Calculations on Sr2AgCuSe2F2 (P-4m2) with DFT (r2SCAN) yield an E(VB) − E(VB−1) of 0.00 eV.
With DFT (r2SCAN), we obtain for Cs3AcSb2O8 (P-3m1) a hull distance of 48 meV per atom, a cohesive energy of 4.43 eV/atom, a density of 5.32 g/cm³ and a formation energy E_f calculated with spin–orbit coupling (SOC) of -2.038 eV/atom.
Calculations on Sc6GeP2S3 (C2/m) with DFT (r2SCAN) yield a main component Vzz of the EFG tensor at Ge of -0.92 ×10²¹ V/m², a Ge-site field-gradient asymmetry parameter of 0.68, an absolute value of the nuclear quadrupole coupling constant of germanium of 4.34 MHz, a highest-frequency Ge NQR line of 0.696 MHz, a main component Vzz of the EFG tensor at P of 0.24 ×10²¹ V/m² and a P-site field-gradient asymmetry parameter of 0.46.
With DFT (r2SCAN), we obtain for CoNi2CuAl4 (R-3m) a magnetic moment of 0.00 μB/atom.
Calculations on Y2CoRh (P4/mmm) with DFT (r2SCAN) yield a 4d-projected local density of states at the Fermi level per eV per yttrium atom of 0.13, a 3d-projected local density of states at the Fermi level per eV per cobalt atom of 0.040 and a 4d-projected local density of states at the Fermi level per eV per rhodium atom of 0.24.
Calculations on Ca5Ag2Bi5 (C2/m) with r2SCAN+rVV10 yield a lightness (L*) of 75, an a* (CIELAB colour) of 2, a b* of -2 and a chroma (C*ab) of 3.
With DFT (r2SCAN), we obtain for Sc4RhPt2 (R-3m) a hyperbolic bandwidth of 0.00 eV and a mean imaginary part of the interband dielectric function from 800 to 2500 nm of 30.
Calculations on Na3AmF8 (I4/mmm) with DFT (r2SCAN) yield a magnetic moment of 0.33 μB/atom.
Calculations on YCrWO6 (P-31c) with r2SCAN+U yield an in-plane (ab) hole effective mass of 9.9 m0 and a hole effective mass along the c axis of 3.6 m0.
With DFT (r2SCAN), we obtain for YMg5In6 (Immm) a main component Vzz of the EFG tensor at Y of 1.04 ×10²¹ V/m² and an Y-site field-gradient asymmetry parameter of 0.99.
Experimentally, BaIn2O4 (monoclinic, P21/c) has a band gap of 2.8 eV (powder, diffuse reflectance). Calculations on BaIn2O4 (Fd-3m) with DFT (r2SCAN) yield a r2SCAN band gap before spin-orbit correction of 2.14 eV.
With DFT (r2SCAN), we obtain for Li4Hf3S8 (R-3m) an effective mass of conduction electrons within the a–b plane of 0.56 m0 and a me* along c of 1.7 m0.
With DFT (r2SCAN), we obtain for Sr2SnSi (Amm2) an interband part of Im ε(ω) at a photon energy of 0.5 eV of 7.2, an interband part of Im ε(ω) at a photon energy of 0.75 eV of 11, an interband part of Im ε(ω) at a photon energy of 1 eV of 7.3, an interband part of Im ε(ω) at a photon energy of 1.25 eV of 3.9, an interband part of Im ε(ω) at a photon energy of 1.5 eV of 4.8 and an interband part of Im ε(ω) at a photon energy of 2 eV of 11.
Calculations on LaCr4Al8 (I4/mmm) with DFT (r2SCAN) yield a main component Vzz of the EFG tensor at La of 8.12 ×10²¹ V/m², a La-site field-gradient asymmetry parameter of 0.00, an absolute value of the nuclear quadrupole coupling constant of lanthanum of 40.5 MHz, a highest-frequency La NQR line of 8.67 MHz, a main component Vzz of the EFG tensor at Cr of -3.03 ×10²¹ V/m² and a Cr-site field-gradient asymmetry parameter of 0.61.
With DFT (r2SCAN), we obtain for Mg3IrPt2 (P4/mmm) an average volume per atom of 15.1 A^3/atom.
With DFT (r2SCAN), we obtain for Ba2Fe5Ge4 (P-1) an average volume per atom of 20.6 A^3/atom.